formula; symmetry; theory; remark; cell volume per atom [A^3/atom]; lab value
Sc8P2As2Bi3Sb; C2/m, No. 12; PET-OMat-S (machine-learned potential); -; 23; -
Ti4In2C; I41/amd, No. 141; GGA-PBEsol; -; 16; -
Al3N2P; Cmc21, No. 36; r²SCAN; -; 13; -
HfTiCu; P4/nmm, No. 129; MACE-MPA-0 (machine-learned potential); -; 17; -
Ga3Al2B3P8; P222, No. 16; GGA-PBEsol; -; 17; -
RhAl3; P63/mmc; PET-MAD-S 1.6 (machine-learned potential); -; 15; -
Sr3Al2Ge2; Immm, No. 71; PET-OMat-S (machine-learned potential); -; 29; -
Sr4Ga2SiGeN2; Pm, No. 6; PET-OMat-S (machine-learned potential); -; 24; -
Ca4Mg3; R-3, No. 148; GGA-PBEsol; -; 32; -
RbK4CuSb2; R-3m, No. 166; GGA-PBEsol; -; 35; -
MgLaAu2Zn2; P-3m1; r²SCAN; -; 20; -
BaAuSn; Cmcm, No. 63; GGA-PBEsol; -; 31; -
BeZn3Te2S2; Cmm2; HSE; -; 23; -
KRb2Pb2Cl8; P-1; MACE-MPA-0 (machine-learned potential); doubtful; 49; -
La2Rh2Au; P2/m, No. 10; GGA-PBEsol; -; 22; -
GaAs; Cmc21; r²SCAN; -; 23; GaAs (F-43m): volume = 22.59 Å³/atom (diffraction)
lithium cadmium borate; P-1, No. 2; GGA-PBEsol; -; 11; volume = 10.99 Å³/atom (diffraction)
Hf7TiCo4Au4; Cm, No. 8; GGA-PBEsol; -; 17; -
WAu5Pd2; Fmmm; MACE-MPA-0 (machine-learned potential); -; 17; -
IrRh2Co5; I4/mmm, No. 139; r²SCAN; -; 12; -
MnCo5; P4/mmm, No. 123; MEAM (force field); -; 11; -
ScTiSi; P4/nmm, No. 129; r²SCAN; -; 18; -
Li2CaBr4; C2/m; r²SCAN; -; 29; -
Sc3Au2Al2Zn2; Cm, No. 8; r²SCAN; -; 18; -